Chevrel phase Mo₆CaS₈, uniaxial strain ε = -1.6% along [0001] | revPBE (remark: doubtful) | density of states within about 0.4 eV of the Fermi level: 0.460 states/eV per atom
AuTlMn₃O₈ [Cm, No. 8] | vdW-DF-cx | density of states within about 0.4 eV of the Fermi level: 0.248 states/eV per atom | spin polarisation near the Fermi level: 9.94 % | largest spin moment on one atom: 2.629 μB
Hf3ZrMoWN6 [R3], +1.2% biaxial strain in the (0001) plane | PBEsol | density of states within about 0.4 eV of the Fermi level: 0.418 states/eV per atom | energy relative to the unstrained cell: 5.326 meV/atom | mean in-plane stress, positive in tension: 6.193 GPa
Mo6C5 [C2/m] | PBE | density of states within about 0.4 eV of the Fermi level: 0.602 states/eV per atom
Pd₂NCl [P4₂, No. 77] | PBE | density of states within about 0.4 eV of the Fermi level: 0.551 states/eV per atom
β-cobalt, ferromagnetic order | RPBE | density of states within about 0.4 eV of the Fermi level: 1.050 states/eV per atom | spin polarisation near the Fermi level: -67.53 % | largest spin moment on one atom: 1.637 μB; vs lab value: Co (cubic close-packed (fcc), nanocrystalline, Fm-3m): ordered moment 1.8 μB (film, 21.6 nm, for Co, 300 K, SQUID magnetometry)
pyrite-type nickel diarsenide | PBEsol | density of states within about 0.4 eV of the Fermi level: 0.311 states/eV per atom
LiAuSb [P4̄3m, No. 215] | r2SCAN | density of states within about 0.4 eV of the Fermi level: 0.433 states/eV per atom | energy relative to the F-43m order: 95.98 meV/atom